Computed values

[B3LYP+D3(BJ)-ATM] hafnium titanate (space group C2/m), +1.5% biaxial strain parallel to (001): calculated band gap = 5.23 eV [measured: HfTiO4 (orthorhombic, Pbcn): optical gap 3.42 eV (film, as deposited, indirect allowed transition, XPS Hf:Ti 0.48:0.52, optical absorption)]
[PW91] titanium orthosilicate (space group C222₁) (remark: doubtful): electron effective mass m* = 6.80 m0
[GGA-PBE] Ga2ScN3 (space group P63mc), +1.6% uniaxial strain along [11-20]: volume = 12.8 Å3/atom
[SCAN] Hf₂TiMoSi₄ (space group Pmmm), at 16 GPa: density of electronic states g(E) within roughly 0.2 eV on either side of the Fermi level = 0.491 states/eV per atom
[MACE-MPA-0 (machine-learned potential)] SnSi₃C₂Ge₂ (space group Pmm2) (remark: doubtful: it relaxed to a cell whose proportions differ from the given one's by over 8%): incompressibility = 88 GPa
[PBE+D3(BJ)+SOC] PbGeBi₂ (space group R3m) (remark: doubtful: it includes the strain energy of another functional's geometry): heat of formation = 0.19 eV atom⁻¹
[GGA-PBEsol] A-type neodymium oxide, +1.5% biaxial strain parallel to (0001): volume = 14.8 Å3/atom [measured: unstrained Nd2O3 (P321): volume 15.35 Å³/atom (diffraction)]
[PET-OMat-S (machine-learned potential)] WPt3 (space group I4/mmm), -0.75% biaxial strain in the (001) plane: volume = 15.4 Å3/atom
[GGA-PBEsol] vanadium monosulfide (space group Cmcm): density = 5.403 g cm⁻³, mean distance to the closest neighbouring atom = 2.352 Å, a = 3.121 Å, b = 5.399 Å, lattice parameter c = 6.055 Å, ⟨dNN⟩ (S site, 6-fold coordination) = 2.353 Å [measured: VS (hexagonal, P63/mmc): density 4.89 g/cm³ (theoretical density)]
[r²SCAN] GeSi₃ (space group P2/m), -0.8% biaxial strain parallel to (100): minimum optical phonon frequency ω_min at the Γ point (imaginary modes negative) = 88.06 1/cm
[PET-OMAD-S (machine-learned potential)] LuGaO₃ (space group P6₃/mmc), +1% biaxial strain parallel to (0001): minimum optical phonon frequency ω_min at the Γ point (imaginary modes negative) = 69.74 1/cm
[GGA-PBE] GeGa₂Te₄ (space group I-4m2), in the GeSc₂Te₄ lattice: density of electronic states g(E) within roughly 0.2 eV on either side of the Fermi level = 0.587 states/eV per atom